Calculated properties

| compound | symmetry | measured | theory | bulk modulus [GPa] |
|---|---|---|---|---|
| Sc2IF5 | P4/mmm, #123 | - | r²SCAN | 75 |
| Na15AuMo8O32 | C2/m | - | r²SCAN | 57 |
| Mg2TiRu2 | I4/mmm | - | r²SCAN | 97 |
| PtPd3B2 | Pm, #6 | - | r²SCAN | 195 |
| In2CdGeN4 | I-42m, #121 | - | r2SCAN+rVV10 | 154 |
| Ni3Mg10O16 | C2/m, #12 | - | r2SCAN+U | 147 |
| WTa2C3 | R-3m, #166 | - | r²SCAN | 345 |
| Sc2Sr3Li2O5Te2 | I4/mmm, #139 | - | r²SCAN | 74 |
| CaZrAsO8P | I-4m2, #119 | - | r²SCAN | 156 |
| CuTi3Si3 | Cmcm, #63 | - | r²SCAN | 157 |
| TcW8Si | Pmma, #51 | - | r²SCAN | 306 |
| SnCrSbO6 | P42nm, #102 | - | r²SCAN | 217 |
| Hf2Sc3N5 | I4/mmm, #139 | - | r2SCAN+rVV10 | 248 |
| ScBiS3 | Pnma, #62 | - | r2SCAN+rVV10 | 75 |
| W4NiCuO11Te2 | I-4m2, #119 | - | r²SCAN | 133 |
| iron diantimonide | I4/mcm, #140 | FeSb2 (orthorhombic marcasite-type, Pnnm): bulk modulus = 84 GPa (high-pressure compression experiment) | r²SCAN | 79 |